Computed values

HfO2, sheet / LAK / electron affinity (EA) 2.69 eV
Sn2CSiO8 (Cmmm, #65) / DFT (PBEsol) / E_f -1.43 eV/atom
ZrHf3O8 (P2/m) / DFT (PBE) / transverse elastic wave velocity in the polycrystal 3.494 km s⁻¹ / elastic-constant Debye temperature TD 494.8 K
InN (P-6m2, #187) / DFT-LDA / average volume per atom 12.6 Å3/atom [measured: InN (P63mc): volume = 15.39 Å³/atom (diffraction)]
Ni2Au2In3Sn3 (P3m1, #156), +0.8% biaxial strain in the (10-10) plane / SevenNet-l3i5 (machine-learned potential) / strain energy per atom 0.644 meV per atom / mean in-plane stress (negative in compression) 0.592 GPa
fluorite-type SiO2 (Fm-3m, #225) / rigid-ion Morse (force field) (remark: doubtful) / total-energy difference E − E_Pna21 1138 meV per atom
CsNiAs2Te7 (C2) / MACE-MPA-0 (machine-learned potential) (remark: doubtful: it relaxed to a cell whose proportions differ from the given one's by over 8%) / bulk elastic modulus 14 GPa
TiNbGe2Si2 (F222) / DFT (PBEsol) / average volume per atom 14.9 Å3/atom
ordered Hf0.8Zr0.2N (R-3m, #166) / PET-OMat-S (machine-learned potential) / lowest zone-center optical phonon frequency (negative if imaginary) 76.26 cm⁻¹
CuAgInSn (P3m1, #156), +3% biaxial strain in the (10-10) plane / MACE-MPA-0 (machine-learned potential) / strain energy per atom 7.917 meV per atom / mean in-plane stress (negative in compression) 1.831 GPa
rock-salt CaO (Fm-3m, #225), +1% biaxial strain in the (001) plane / PET-MAD-S 1.6 (machine-learned potential) / strain energy per atom 1.994 meV per atom / mean in-plane stress (negative in compression) 2.272 GPa
Mo6Al7 (R-3m, #166), +0.8% uniaxial strain along [11-20] / DFT (PBEsol) / theoretical band gap 0.00 eV
WMoSe2Te2 (P-6m2), +2.4% biaxial strain in the (0001) plane / DFT-LDA / average volume per atom 22.5 Å3/atom
natrite (Na2CO3) / DFT-LDA (remark: doubtful) / harmonic mean of the directional hole effective masses 2.925 m_0
ZnTe (P6422) / DFT (r2SCAN) / theoretical band gap 0.81 eV [measured: ZnTe (cubic, F-43m): band gap = 2.2 eV (298 K)]
FePd3 (Pmmm, #47) / PET-OMat-S (machine-learned potential) (remark: without LO-TO splitting) / highest phonon wavenumber at q = 0 (without LO–TO splitting) 205 cm⁻¹